{"formula": "ordered Mg0.25Zn0.75Se", "sg": "No. 215", "xc": "r²SCAN", "dimensionless Fröhlich parameter α (electrons)": 0.467, "large electron polaron binding energy [meV]": 15.2, "effective mass of the large electron polaron [m0]": 0.160, "Fröhlich αh": 1.07, "large-polaron binding energy Ep (holes) [meV]": 35.2, "phonon-renormalized hole mass (Fröhlich polaron) [m0]": 1.023}
{"formula": "FeIr2", "sg": "No. 71", "xc": "r²SCAN", "net magnetization [μ_B/atom]": 0.9}
{"formula": "HoRh6Ge4", "sg": "P-6m2", "case": "(10-11) surface", "xc": "r²SCAN", "surface formation energy [J/m^2]": 1.8}
{"formula": "chalcopyrite MgSiP2", "case": "gap: G0W0, wavelength: 589, thickness: 500", "xc": "G0W0@r2SCAN", "calculated target G0W0 bandgap for the scissors-shifted spectrum [eV]": 2.29, "experiment": "band gap = 2.34 eV (chalcopyrite, UV-vis-NIR transmittance)"}